* Pd$_{2}$CuSn$_{4}$ (space group R-3m, rhombohedral), under an applied pressure of 4 GPa: LDA density of states within about 0.2 eV of the Fermi energy 0.355 states/eV per atom
* MgCd$_{3}$Hg$_{2}$S$_{6}$ (space group P3m1, trigonal): PBEsol frequency of the lowest Γ-point optical mode (negative values denote imaginary frequencies) 21.73 cm^-1
* Ti5VNiPd (space group Pmm2), +4.5% biaxial strain in the (100) plane: r²SCAN+SOC volume 16 Å³ per atom
* Sr$_{2}$RuN$_{2}$ (space group I4/mmm, tetragonal): HSE06 theoretical energy band gap 0.0 eV
* B2 TiRu, uniaxial [111] strain of -4.5%, laterally clamped: r2SCAN mean nearest-neighbour distance 2.536 Å, shortest center-to-vertex distance in the Ti coordination polyhedron 2.536 Å, longest Ti–neighbour distance in the first coordination sphere 2.643 Å
* silver tetraiodomercurate (Ag$_{2}$HgI$_{4}$) (space group I-42m, tetragonal): SevenNet-l3i5 (machine-learned potential) volume 41 Å³ per atom; vs expt.: Ag2HgI4 (I-4): volume 36.01 Å³/atom (diffraction)
* Nb$_{2}$MoAl (space group P4$_{2}$/mmc, tetragonal): PET-OMAD-S (machine-learned potential) volume 16 Å³ per atom
* CaBiBS$_{4}$ (space group C2/m, monoclinic): rev-vdW-DF2 electron effective mass 0.35 mₑ
* BaHOBr (space group P6$_{3}$mc, hexagonal), lattice parameters set to SrHOBr values: HSE06+BSE exciton binding energy (lowest direct state) 0.825 eV, refractive index at 589 nm including excitonic effects 1.946
* VPt (space group P4/mmm), +3% biaxial strain in the (100) plane: MEAM (force field) (remark: without LO-TO splitting) highest-frequency Γ mode without LO–TO splitting 419 cm^-1
* Mo2O2BrCl7 (space group P1): HSE06+D3(BJ) theoretical energy band gap 1.9 eV
* W$_{2}$Co$_{3}$Al (space group Cmmm, orthorhombic), biaxially strained by -1.2% in the (001) plane: HSE06 frequency of the lowest Γ-point optical mode (negative values denote imaginary frequencies) -28.66 cm^-1
* SrZnS2O8 (space group P-3m1): HSE06 (remark: without LO-TO splitting) highest-frequency Γ mode without LO–TO splitting 1227 cm^-1
* Zn$_{3}$MoO$_{6}$ (space group R3, rhombohedral): r²SCAN+D3(BJ)-ATM (remark: without LO-TO splitting) highest-frequency Γ mode without LO–TO splitting 801 cm^-1
* Ta$_{2}$W$_{2}$Al (space group I4/mmm, tetragonal), lattice parameters set to Ta$_{2}$W$_{2}$Cu values: r2SCAN mean nearest-neighbour distance 2.725 Å, Al-site bond length averaged over the 8 nearest neighbours 2.755 Å
* Sc3VO6 (space group R3): PBEsol density of states within about 0.4 eV of the Fermi energy 0.375 states/eV per atom, spin polarisation in the vicinity of the Fermi level 99.90 %, arithmetic mean of the Voigt and Reuss shear moduli 75.96 GPa, E$_{Hill}$ 201.7 GPa, largest normal-mode wavenumber at the simulation cell's Brillouin-zone center 634.5 cm^-1, largest local spin magnetic moment μ$_{spin}$ 1.490 μ_B
* MoSi2-type Ti2Zn (space group I4/mmm): vdW-DF-cx density of states within about 0.4 eV of the Fermi energy 0.921 states/eV per atom
* rock salt lithium fluoride, biaxially strained by +0.8% in the (110) plane: PET-OMat-S (machine-learned potential) elastic strain energy 0.473 meV per atom, mean in-plane stress σ$_{∥}$ (positive = tensile) 1.111 GPa
* TiRu$_{2}$ (space group Fd-3m, cubic): AM05 (remark: without LO-TO splitting) highest-frequency Γ mode without LO–TO splitting 330 cm^-1
* Ca$_{2}$MgS$_{3}$ (space group P-3m1, trigonal): GW (G₀W₀@LDA) theoretical energy band gap 4.3 eV
* hafnium monosulfide (HfS) (space group F-43m, cubic): M06-SX theoretical energy band gap 0.0 eV
* Sc$_{3}$InAl$_{2}$N$_{6}$ (space group Pmmm, orthorhombic): r2SCAN E$_{form}$ -1.4 eV per atom
* Ag$_{2}$Au (space group Cmcm, orthorhombic): r2SCAN λ$_{e}$-ph 0.180, mean free path of electrons at 300 K 32.36 nm
* Hf$_{2}$Mn$_{3}$Fe (space group R-3m, rhombohedral), uniaxial strain ε = +1% along [0001]: r2SCAN (remark: doubtful; without LO-TO splitting) highest-frequency Γ mode without LO–TO splitting 327 cm^-1